Calculated properties

formula; symmetry; functional; volume [Å³ per atom]; lab value
Cs2 P2 Si1; Ibam; r²SCAN; 33.4; volume = 32.66 Å³/atom (diffraction)
Na2VO(P2O7); P4bm; r2SCAN+U; 12.8; Na2VO(P2O7) (P21/c): volume = 12.26 Å³/atom (diffraction)
Y5Pt3; P4/ncc; r²SCAN; 24.6; -
Pb2ThO4; I4/mmm; r2SCAN+rVV10; 17.6; -
sodium cerium bromide NaCeBr₅; I4̄; r2SCAN+rVV10; 34.5; -
cesium thorium selenide Cs₂ThSe₃; Cmcm; r²SCAN; 43.7; -
intermetallic KLaSn; P4/nmm; r²SCAN; 45.2; -
CeP2O7; Pca21; r²SCAN; 16.6; -
silver niobium oxide AgNbO₃; P4mm; vdW-DF-cx; 12.5; AgNbO3 (Pbcm): volume = 12.15 Å³/atom (292 K, diffraction)
intermetallic SrAg₂; P6/mmm; r2SCAN+rVV10; 25.9; SrAg2 (Imma): volume = 25.57 Å³/atom (diffraction)
SrLaIrN2; I4mm; r²SCAN; 18.3; -
titanium tantalum oxide TiTa₂O₇; Cm; r²SCAN; 13.3; -